Simulation summary

Hf3AuN (space group Pm-3m, #221) | rVV10 | density of electronic states g(E) within roughly 0.2 eV on either side of the Fermi level: 0.561 states/eV per atom | Voigt–Reuss–Hill shear modulus: 80.60 GPa | modulus of elasticity (Hill average): 208.8 GPa | elastic constant C11: 311.4 GPa | elastic constant C12: 99.23 GPa | elastic constant C44: 66.99 GPa
Lu2PBi (space group P4/nmm, #129) | PBEsol | cell volume per atom: 27.3 Å³ per atom
RbCrS2 (space group C2/c) | PET-OMat-S (machine-learned potential) (remark: doubtful: it relaxed to a cell whose proportions differ from the given one's by over 8%) | cell volume per atom: 27.4 Å³ per atom
Hf9Pd11 (space group I4/m, #87) | MACE-MPA-0 (machine-learned potential) | cell volume per atom: 18.2 Å³ per atom
CsKAs3 (space group Fmmm, #69) | r2SCAN | calculated smallest direct gap: 0.709 eV
BaGe3Te4 (space group Pm, #6) | PBEsol | calculated Eg: 0.49 eV
double perovskite Ba2FeMoO6 (space group Fm-3m, #225) | SOGGA | density of electronic states g(E) within roughly 0.2 eV on either side of the Fermi level: 0.194 states/eV per atom | degree of spin polarisation around EF: -100 % | maximum site-projected spin moment: 3.707 μ_B; vs measured: ordered moment = 4.1 μB (for Fe, give or take 0.1, at 10 K, by neutron diffraction, on a powder)
PdPb (space group Cmcm, #63) | r2SCAN | bulk elastic modulus: 93 GPa
SrAg2Pb2 (space group P4/nmm, #129) | OFR2 | cell volume per atom: 26.8 Å³ per atom
Sr2B2SiO7 (space group P-42_1m, #113) | PBEsol | average electron effective mass: 0.54 m_e
MgZn5O6 (space group C222), +1.6% biaxial strain in the (010) plane, other dimensions held | PBEsol (remark: doubtful: the pseudopotential, basis or grid may have caused an error) | average electron effective mass: 0.17 m_e
CaZrIrAl (space group F-43m, #216) | HSEsol | calculated smallest direct gap: 1.922 eV | directional harmonic mean hole mass ⟨1/mh*⟩⁻¹: 0.663 m_e